Simulation summary

- CdIn2GeO6 (P-6m2), at 2.5 GPa: LDA average volume per atom 12.5 Å^3/atom
- ScSb3Se4Te2 (R3m): PET-OMat-S+D3(BJ) (machine-learned potential) average volume per atom 27.4 Å^3/atom
- cubic PbHfO₃ (Pm3̄m), Pmmm initial structure: MACE-MPA-0 (machine-learned potential) average volume per atom 14.4 Å^3/atom [observed: PbHfO3 (Pbam): volume 14.12 Å³/atom (diffraction)]
- In4Ga3AlN8 (P-4): PBE average volume per atom 13.6 Å^3/atom